Calculated properties

GeSe [Cmcm] by rev-vdW-DF2 -> volume 23.0 Å³ per atom [observed: GeSe (Pnma): volume = 22.57 Å³/atom (diffraction)]
NbP [I4_1md], (110) plane strained biaxially by +1.5% by r²SCAN0 -> calculated band gap 0.00 eV [observed: unstrained NbP (non-centrosymmetric tetragonal, I41md): band gap = 0 eV (metallic, no gap)]
V4C3N [Pm-3m] by LDA -> calculated band gap 0.00 eV
Co3Pt4Fe [P-4m2], (001) plane strained biaxially by +1.5% by EAM (force field) -> energy relative to the unstrained cell 2.529 meV/atom, mean in-plane stress, positive in tension 2.013 GPa
SnHgS2, free-standing 2D crystal by HSE06 -> calculated band gap 1.09 eV
TiNbAlC [P63mc] by PBE -> lattice constant a 3.078 Å, lattice constant c 13.92 Å, density 5.227 g/cm³, mean distance to the nearest neighbour 2.322 Å
In5Y3N8 [Cmm2], biaxially strained by +2.4% in the (001) plane, cell otherwise fixed by rVV10 -> calculated band gap 0.83 eV
Sb2SeTe2, sheet, +1.5% biaxial strain in its plane by LAK (remark: doubtful) -> ionization potential 5.01 eV
GaAs [F-43m], using the GaP cell parameters by LDA -> bulk modulus 123 GPa [observed: unstrained GaAs (F-43m): bulk modulus = 75.3 GPa (298 K, adiabatic)]
ZnSiO3 [R32], (0001) plane strained biaxially by -1% by rigid-ion Morse (force field) -> energy relative to the unstrained cell 2.769 meV/atom, mean in-plane stress, positive in tension -5.040 GPa
In2NP [P-4m2] by LDA -> elastic constant C44 48.27 GPa, Poisson's ratio (Hill average) 0.331, Vickers hardness (empirical estimate) 5.654 GPa, longitudinal speed of sound in a polycrystal 5.049 km/s, transverse speed of sound in a polycrystal 2.536 km/s, elastic Debye temperature 314.2 K
t-HfO2, (100) plane strained biaxially by -1.2% by PET-MAD-S 1.6 (machine-learned potential) -> volume 10.9 Å³ per atom [observed: unstrained HfO2 (P21/c): volume = 11.53 Å³/atom (diffraction)]
AgCo [Cmmm] by PBEsol -> density of states within about 0.2 eV of the Fermi level 1.165 states/eV per atom, mean Fermi velocity 3.019 10⁵ m/s, spin polarisation near the Fermi level -75.07 %, largest spin moment on one atom 1.735 μB
MoTiN2 [P6_3/mmc], (0001) plane strained biaxially by +2% by LDA -> lattice constant a 2.874 Å, lattice constant c 10.88 Å, density 7.331 g/cm³, mean distance to the nearest neighbour 2.142 Å, shortest distance from Ti to its first shell of neighbours 2.154 Å, longest distance from Ti to its first shell of neighbours 2.154 Å
IrO2 [P42/mnm] by r2SCAN -> density of states within about 0.2 eV of the Fermi level 0.486 states/eV per atom
InGaAsSb [Pmm2] by MACE-MPA-0 (machine-learned potential) -> energy of formation -0.19 eV per atom
Mg2SiO4 [I4/mmm] by PBE -> lowest optical phonon at the zone centre (negative if imaginary) -148.0 cm⁻¹, mean electronic relative permittivity 3.286
SnGe7S2Se6 [Pm] by rev-vdW-DF2 -> mean electron mass 0.24 electron masses
Mn3CdTe4 [P-3m1], pressurized to 1.5 GPa by PBEsol -> largest spin moment on one atom 4.308 μB
Sn2Fe2Ho [I4/mmm] by PET-OMat-S (machine-learned potential) -> energy of formation -0.10 eV per atom
Ge3NbSe8 [Pm-3m], at 4.5 GPa by PBEsol -> lattice constant a 6.288 Å, density 6.294 g/cm³, mean distance to the nearest neighbour 2.673 Å, mean distance from the Ge site to its 8 nearest neighbours 2.749 Å
Ga3InSe3S [P3m1], biaxially strained by +2.4% in the (0001) plane, cell otherwise fixed by PBE+D3(BJ) -> mean distance to the nearest neighbour 2.504 Å, shortest distance from Ga to its first shell of neighbours 2.455 Å, longest distance from Ga to its first shell of neighbours 2.635 Å
PtSnS4, sheet by AM05 -> ionization potential 6.04 eV
SrBrI, free-standing 2D crystal by HSE06@PBE (remark: doubtful) -> ionization potential 7.33 eV
4H-SiC, biaxially strained by +1.5% in the (0001) plane, cell otherwise fixed by PBE -> energy relative to the unstrained cell 8.349 meV/atom, mean in-plane stress, positive in tension 8.289 GPa
Al2Ru [I4/mmm] by PBE -> lattice constant a 3.150 Å, lattice constant c 8.468 Å, density 6.127 g/cm³, mean distance to the nearest neighbour 2.605 Å, shortest distance from Ru to its first shell of neighbours 2.605 Å, longest distance from Ru to its first shell of neighbours 3.150 Å [observed: Al2Ru (Fddd): density = 6.206 g/cm³ (X-ray)]
Al2Ga3InN6 [P-4m2] by PBE+D3 (remark: doubtful: it includes the strain energy of another functional's geometry) -> energy of formation -0.84 eV per atom
Sn4Ir [Ccce], biaxially strained by +1.5% in the (001) plane, cell otherwise fixed by r2SCAN (remark: doubtful) -> energy relative to the unstrained cell 6.049 meV/atom
ZrNbCN [P4/mmm], pressurized to 8 GPa by WC -> density of states at the Fermi level 0.339 states/eV per atom, mean Fermi velocity 8.114 10⁵ m/s
CoPtOSe [R3m], uniaxially strained by +2.25% along [1-100] by optB88-vdW (remark: doubtful) -> density of states within about 0.2 eV of the Fermi level 0.439 states/eV per atom
Sn2NiFe [P6/mmm], pressurized to 3 GPa by PBEsol -> net moment 0.41 μB per atom
TaCdSbO6 [F-43m] by HSE03 -> calculated smallest direct gap 1.602 eV